Simulation summary

r2SCAN gives KLa₂AuO₅ [P4/mbm, no. 127] a volumetric mass density of 6.88 g/cc, a formation energy with respect to competing phases of -7 meV per atom and an E_coh per atom of 5.38 eV per atom. r2SCAN gives a (111̄)-oriented VNi₅ surface [P2/m, no. 10] a work function Φ of 4.81 eV. HSE06 gives Ru4Ge3Si [R3] a magnetization M of 0.00 μB per atom. Measurements on MoO3 (P21/c) find a volume of 13.18 Å³/atom (diffraction). r2SCAN+U gives beta′-molybdic anhydride [P2₁/c, no. 14] an atomic volume of 13.4 Å^3/atom. r2SCAN gives the (112) surface of SmCoGa5 [P4/mmm] (no spin) a γ_surf of 1.21 J/m². r2SCANh gives PZT 25/75 [I4mm, no. 107] an atomic volume of 13.3 Å^3/atom. HSE06 (on a learned potential's structures, which DFT didn't relax again where its forces were small, with any size correction from that potential's own relaxations, and in HSE06's lattice) gives Mn2SiO4 [Pnma] a lowest barrier to long-range interstitial Cu migration with the HSE06 hybrid functional of 0.83 eV. an estimate of Ce³⁺'s light (r2SCAN+U ΔSCF and a learned potential's force constants) gives LiSr₄B₃N₆ [Im3̄m, no. 229] an estimated Ce³⁺ Stokes shift of 0.26 eV and a predicted full width at half maximum of each of the two Ce³⁺ emission sub-bands at room temperature of 214 meV. r2SCAN predicts that Ca2AuC6 [P-3m1] has a magnetization M of 0.00 μB per atom. r2SCAN predicts that the (100) surface of HfGeO4 [I41md] has an IP of 7.72 eV. r2SCAN predicts that a (001)-oriented Zr₄Ni₂In₅ surface [P2/m, no. 10] (treated as non-magnetic) has a work function Φ of 4.27 eV. HSE06 gives Hg12Zn6MoO17 [Cm] a calculated energy band gap of 0.29 eV. the study of adsorption in BEEF-vdW (on RPBE's structures) predicts that the (110) surface plane of gupeiite (triiron silicide) (slab: large) has a BEEF-vdW error estimate for E_ads(H) of 0.09 eV, a BEEF-vdW error estimate for E_ads(N) of 0.33 eV and a σ_BEEF-vdW(ΔE_ads(H) − ΔE_ads(N)) of 0.27 eV. HSE06 predicts that KBaSrYTi₄O₁₂ [Amm2, no. 38] has a formation energy of -3.20 eV per atom. HSE06 predicts that Ga₇Se₁₀ [C2, no. 5] has a calculated smallest valence-to-conduction band separation at the same k-point of 2.42 eV and a calculated Eg (with SOC) of 2.35 eV. r2SCAN gives Co₁₈Au₂₀Ge₃ [I4/mmm, no. 139] a formation energy of 0.02 eV per atom. r2SCAN gives CoIrIn₆ [Cmmm, no. 65] a bulk modulus B of 89 GPa. r2SCAN gives Mg2Cd14TeS15 [P4/mmm] an atomic volume of 20.5 Å^3/atom. r2SCANh gives SrZn₁₅TeS₁₅ [Pmn2₁, no. 31] a formation energy of -1.05 eV per atom. HSE06 gives GaSi₃O₃N₃ [P6̄m2, no. 187] a calculated smallest valence-to-conduction band separation at the same k-point of 2.18 eV. r2SCAN+rVV10 gives Ba₂HfTe₄ [Pbam, no. 55] an atomic volume of 37.6 Å^3/atom. r2SCAN+rVV10 predicts that Mg3Cd2Be5Te10 [P1] has a formation energy of -0.61 eV per atom. HSE06, as a correction to r2SCAN gives the (01-12) surface of Ac2O3 [R-3c] an IP (HSE06, most stable facet) of 4.26 eV and an E_vac − EC (HSE06) of -0.08 eV. r2SCAN gives a (110)-oriented Zn₄In surface [Cmcm, no. 63] a work function Φ of 4.07 eV. r2SCAN predicts that Zr36Ni11N12Po [Pmm2] has a magnetization M of 0.00 μB per atom. r2SCAN+rVV10 predicts that stannum indium sulfide [R3m, no. 160] has a formation energy of -0.70 eV per atom. PBEsol gives Pt4HgCdB2 [I-42m] an atomic volume of 18.2 Å^3/atom. HSE06 gives Mg10Ni5Sc4O21 [C2/m] a calculated energy band gap of 4.98 eV. r2SCAN+U predicts that BaMn6O12 [C2/m] has a largest atomic magnetic moment of 3.28 μB, a magnetization of 0.00 T and an energy gain of the FM state over the most stable alternative spin configuration of -7 meV per magnetic atom. r2SCAN gives majindeite (Mg₂Mo₃O₈) a volumetric mass density of 5.42 g/cc, a formation energy with respect to competing phases of -57 meV per atom and an E_coh per atom of 5.74 eV per atom. the study of a defect (r2SCAN+rVV10, against HSE06's band edges) gives a hydrogen interstitial (Hᵢ) in stannite Cu₂CdSiTe₄ an E_form (mid-gap Fermi level, growth conditions favoring the defect) of 1.57 eV. r2SCAN gives Ni₄₅IrTe₃₂ [Pm, no. 6] a volumetric mass density of 8.26 g/cc, a formation energy with respect to competing phases of 19 meV per atom, an E_coh per atom of 3.86 eV per atom and a density of states at the Fermi energy of 0.63 per eV per atom.